DFT results

* Lu$_{4}$N$_{2}$S$_{2}$Se (C2/m, #12): r2SCAN mean distance from S to its 6 nearest neighbours 2.913 Å
* TaNO (C2/m, #12): PET-MAD-S 1.6+D3(BJ) (machine-learned potential) volume 13.3 Å³/atom; vs measured: volume 13.51 Å³/atom (diffraction)
* strontium platinum boride SrPt$_{6}$B$_{2}$ (P6/mmm, #191): PBEsol bulk modulus 180 GPa
* Ga2Si2O7 (C2/m): rev-vdW-DF2 volume 10.6 Å³/atom
* CsNaCl2 (P4/nmm): optPBE-vdW theoretical band gap 4.81 eV
* gold gallium telluride AuGaTe$_{2}$ (P3m1, #156): r2SCAN+rVV10 lowest optical phonon at the zone centre (negative if imaginary) -36.12 cm⁻¹
* lithium radium antimonide Li$_{4}$RaSb$_{2}$ (R-3m, #166): HSEsol elastic Debye temperature 255.4 K
* MgCdZn3O5 (R3m): HSE06 theoretical smallest direct gap 2.007 eV
* copper molybdenum bromide Cu$_{2}$MoBr$_{6}$ (R-3, #148), -2.4% biaxial strain parallel to (0001): r2SCAN+D3(BJ) density of states within about 0.2 eV of the Fermi level 0.521 states/eV per atom, spin polarisation near the Fermi level 98.00 %, largest spin moment on one atom 1.972 μB, energy relative to the unstrained cell 6.915 meV/atom, mean in-plane stress, positive in tension -1.965 GPa
* HfMoSi$_{4}$C$_{6}$ (Pmm2, #25): r2SCAN density of states within about 0.4 eV of the Fermi level 0.176 states/eV per atom
* GeSn$_{2}$Se$_{6}$ (C2/m, #12): r2SCAN+rVV10 volume 25.3 Å³/atom
* magnesium mercury zinc selenide Mg$_{2}$HgZn$_{2}$Se$_{5}$ (R3m, #160): HSE06 lattice constant a 4.163 Å, lattice constant c 51.27 Å, density 5.016 g/cm³, mean distance to the nearest neighbour 2.529 Å, shortest distance from Se to its first shell of neighbours 2.467 Å, longest distance from Se to its first shell of neighbours 2.643 Å
* BeZn3Te4 (P-43m): PBEsol static dielectric constant 10.7
* RePtMo2S8 (P-6m2): r2SCAN+D3(BJ) formation energy -0.58 eV/atom
* Na$_{2}$MnSnSTe$_{3}$ (Cm, #8): HSE06 (remark: doubtful: it includes the strain energy of another functional's geometry) formation energy -0.64 eV/atom
* potassium palladium platinum telluride K$_{2}$PdPt$_{2}$Te$_{4}$ (Fmmm, #69): PBEsol theoretical band gap 0.25 eV
* Hf3In (Pm-3n): PBEsol (remark: without LO-TO splitting) highest zone-center phonon frequency 209 cm-1
* Al$_{5}$As$_{2}$P$_{3}$ (R3m, #160), -1.5% biaxial strain parallel to (0001): r2SCAN lattice constant a 3.871 Å, lattice constant c 48.50 Å, density 2.989 g/cm³, mean distance to the nearest neighbour 2.381 Å, shortest distance from Al to its first shell of neighbours 2.370 Å, longest distance from Al to its first shell of neighbours 2.450 Å
* Fr2Cs3HBr4 (Cm): r2SCAN+D4 formation energy -1.73 eV/atom
* GeSiO$_{4}$ (Cmmm, #65), (001)-plane biaxial strain: +2%, cell clamped out of plane: PET-MAD-S 1.6 (machine-learned potential) energy relative to the unstrained cell 10.91 meV/atom, mean in-plane stress, positive in tension 9.580 GPa
* tetragonal PbTiO3 (P4mm): r2SCAN lattice constant a 3.842 Å, density 7.600 g/cm³, mean distance to the nearest neighbour 1.982 Å, shortest distance from O to its first shell of neighbours 1.741 Å, longest distance from O to its first shell of neighbours 1.976 Å; vs measured: a = 3.9, c = 4.151 Å (diffraction), density 7.9 g/cm³ (single crystal)
* Li3CeBi2 (P-3m1), +0.75% biaxial strain in the (10-10) plane: PET-OMat-S (machine-learned potential) energy relative to the unstrained cell 0.625 meV/atom, mean in-plane stress, positive in tension 0.548 GPa
* ZnH$_{2}$CdO$_{2}$Cl$_{2}$ (P3m1, #156): r2SCAN+D4 lowest optical phonon at the zone centre (negative if imaginary) 35.23 cm⁻¹, mean electronic relative permittivity 3.391, long-wavelength refractive index (mean over directions) 1.842, birefringence (extraordinary less ordinary index) -0.077
* cadmium zinc oxide Cd$_{2}$Zn$_{3}$O$_{5}$ (Imm2, #44): HSE06 theoretical smallest direct gap 1.611 eV; vs measured: Cd0.4Zn0.6O (alloy, wurtzite, P63mc): optical gap 2.95 eV (direct, electrodeposited polycrystalline film, optical transmission)
* intermetallic ScPt$_{2}$Zn (I4/mmm, #139): HSE06 theoretical band gap 0.00 eV
* titanium nitride (TiN), +1% biaxial strain parallel to (111): LDA volume 9.2 Å³/atom; vs measured: unstrained TiN (Fm-3m): volume 9.49 Å³/atom (diffraction)
* intermetallic MgPt$_{2}$In (Pmm2, #25): PBEsol density of states within about 0.2 eV of the Fermi level 0.268 states/eV per atom, mean Fermi velocity 10.32 10⁵ m/s, shear modulus (Hill average) 36.25 GPa, Young's modulus (Hill average) 100.8 GPa, Poisson's ratio (Hill average) 0.390, longitudinal speed of sound in a polycrystal 3.880 km/s
* FeC$_{2}$N$_{2}$S$_{2}$ (C2/m, #12), +0.75% uniaxial deformation along [100]: BEEF-vdW (remark: not the ground state) net magnetic moment 0.57 μB/atom
* cesium potassium gold phosphide CsKAuP (P2$_{1}$/m, #11): HSE06 highest zone-centre vibration of the computed cell 303.1 cm⁻¹
* intermetallic V$_{4}$Fe$_{3}$W (Im-3m, #229): OFR2 net magnetic moment 0.22 μB/atom
* lutetium scandium indium nitride LuScIn$_{2}$N$_{4}$ (P2/m, #10): PET-OMAD-S (machine-learned potential) formation energy -0.84 eV/atom
* intermetallic YPd (Cmcm, #63), +1.2% uniaxial deformation along [010]: MEAM (force field) lowest optical phonon at the zone centre (negative if imaginary) 19.86 cm⁻¹